## AlGaPSb [No. 160]
PBE results
remark: doubtful
electronic DOS in a window of about ±0.2 eV centered on the Fermi energy: 0.040 states/eV per atom

## HgCd2S3 [No. 44], -1.5% biaxial strain in the (001) plane
PBEsol results
distance from cadmium to the furthest atom in its first coordination sphere: 2.517 Å
strain perpendicular to the (001) plane: 2.216 %

## 1T-titanium diselenide [No. 164], at 4 GPa
vdW-DF-C09 results
average volume per atom: 19.6 Å³ per atom
experiment: TiSe2 (P-3m1) at ambient pressure: volume 21.80 Å³/atom (diffraction)

## ordered Ga0.5In0.5Sb [No. 156], -2% biaxial strain in the (0001) plane
PBE results
calculated energy gap: 0.00 eV
experiment: unstrained Ga0.5In0.5Sb (alloy, F-43m): band gap 0.43 eV

## Cu2Sc [No. 139], +1.6% biaxial strain in the (001) plane, other dimensions held
PBE results
remark: without LO-TO splitting
highest phonon wavenumber at q = 0 (without LO–TO splitting): 242 cm⁻¹

## ordered LiCl0.75Br0.25 [No. 65], -1% uniaxial strain along [100]
PBE results
distance from chlorine to the furthest atom in its first coordination sphere: 2.630 Å
average transverse strain: 0.236 %

## Al2GaAsSb2 [No. 6], +0.75% shear strain between [010] and [100]
PBE results
hole effective mass mh* harmonically averaged over directions: 0.260 m₀
energy difference ΔE with respect to the unstrained lattice: 0.197 meV atom⁻¹
stress in shear: 0.298 GPa

## ordered Hf0.6Ti0.4O2 [No. 139]
MACE-MPA-0 (machine-learned potential) results
heat of formation: -3.35 eV per atom

## InIrTh [No. 189]
r2SCAN results
mass density: 13.14 g/cc
avg. NN distance rNN: 2.903 Å
a: 7.644 Å
length of lattice vector c: 4.039 Å
mean bond length between the In site and its 12 nearest neighbours: 3.182 Å

## delafossite RhCuO2, +1.6% uniaxial strain along [1-100], other dimensions held
GLLB-SC results
remark: doubtful
hole effective mass mh* harmonically averaged over directions: 2.142 m₀

## HfSi2C3 [No. 156]
optB88-vdW results
remark: doubtful: it includes the strain energy of another functional's geometry
heat of formation: 0.50 eV per atom

## Sb2ScAlO6 [No. 25]
rev-vdW-DF2 results
heat of formation: -2.34 eV per atom

## magnesium hafnate (MgHfO3) [No. 155]
PBEsol results
stiffness matrix element C33: 260.4 GPa
stiffness matrix element C44: 76.70 GPa
Voigt-Reuss-Hill Poisson ratio ν_VRH: 0.298
polycrystalline P-wave velocity: 6.066 km s⁻¹
polycrystalline transverse sound velocity: 3.254 km s⁻¹
Debye temperature from elastic wave velocities: 481.4 K

## Ti2NbVO8 [Cmm2], +2.4% uniaxial strain along [010]
PBE results
average volume per atom: 11.1 Å³ per atom

## GaZnFeCr [No. 99]
PBE results
calculated energy gap: 0.00 eV

## Zr3Si3N8 [R3], -2.4% biaxial strain in the (0001) plane
r2SCAN results
a: 9.020 Å
length of lattice vector c: 6.808 Å
mass density: 4.881 g/cc
avg. NN distance rNN: 1.796 Å
shortest center-to-vertex distance in the N coordination polyhedron: 1.691 Å
distance from nitrogen to the furthest atom in its first coordination sphere: 1.972 Å

## Ge2N2O [No. 36], +1% uniaxial strain along [010]
PBEsol results
average volume per atom: 14.1 Å³ per atom
experiment: unstrained Ge2N2O (Cmc21): volume 13.68 Å³/atom (diffraction)

## MoNbTe4 [No. 187]
rev-vdW-DF2 results
mass density: 7.472 g/cc
avg. NN distance rNN: 2.768 Å
a: 3.605 Å
length of lattice vector c: 13.81 Å
mean bond length between the Nb site and its 6 nearest neighbours: 2.792 Å

## Pt3TiSe8 [No. 12], -1.2% biaxial strain in the (100) plane
rev-vdW-DF2 results
electronic DOS in a window of about ±0.4 eV centered on the Fermi energy: 0.347 states/eV per atom
energy difference ΔE with respect to the unstrained lattice: 2.538 meV atom⁻¹
average in-plane normal stress (+ tensile, − compressive): -1.602 GPa

## massicot (lead(II) oxide), +2.25% shear strain between [001] and [100]
rVV10 results
calculated energy gap: 1.90 eV
experiment: unstrained PbO (β-PbO massicot, orthorhombic, Pbcm): band gap 2.7 eV

## CoFe3 [No. 65], -0.75% uniaxial strain along [001]
LDA results
a: 2.755 Å
lattice parameter b: 3.897 Å
length of lattice vector c: 7.739 Å
mass density: 9.053 g/cc
avg. NN distance rNN: 2.374 Å
shortest center-to-vertex distance in the Co coordination polyhedron: 2.372 Å

## ReCrO6 [No. 123], at 10 GPa
r2SCAN results
N(EF): 0.272 states/eV per atom

## Al10Cu4Ru [No. 166], +2.4% biaxial strain in the (0001) plane
PBEsol results
electronic DOS in a window of about ±0.4 eV centered on the Fermi energy: 0.348 states/eV per atom
energy difference ΔE with respect to the unstrained lattice: 10.34 meV atom⁻¹
average in-plane normal stress (+ tensile, − compressive): 4.422 GPa

## lead indium niobate (Pb2InNbO6) [No. 38]
PBEsol results
hole effective mass mh* harmonically averaged over directions: 0.691 m₀
Hill-averaged shear modulus GH: 31.97 GPa
E_Hill: 86.19 GPa

## Ge2ZrTiO6 [No. 107]
PBE results
average volume per atom: 14.1 Å³ per atom

## HfZrGe2O8 [I-4]
MACE-MPA-0+D3(BJ) (machine-learned potential) results
frequency of the lowest Γ-point optical mode (negative values denote imaginary frequencies): 147.5 cm⁻¹

## Cd4SSe2Te [No. 6], -0.75% uniaxial strain along [010]
PBE results
average volume per atom: 30.3 Å³ per atom

## Gd2CuO4 [I4/mmm], on the lattice of Pr2CuO4
PBEsol results
remark: doubtful
electronic DOS in a window of about ±0.2 eV centered on the Fermi energy: 0.126 states/eV per atom
DOS spin polarization near EF: 20.82 %

## B1 lanthanum nitride
SevenNet-l3i5 (machine-learned potential) results
average volume per atom: 18.7 Å³ per atom
experiment: volume 18.62 Å³/atom (diffraction)

## FeSr3N3 [No. 176]
SCAN results
magnetic moment per atom: 0.00 μB per atom

## rock-salt VH [Fm-3m]
PBE results
average volume per atom: 7.7 Å³ per atom

## B1 germanium carbide, +1.5% biaxial strain in the (001) plane
PBEsol results
remark: without LO-TO splitting
highest phonon wavenumber at q = 0 (without LO–TO splitting): 301 cm⁻¹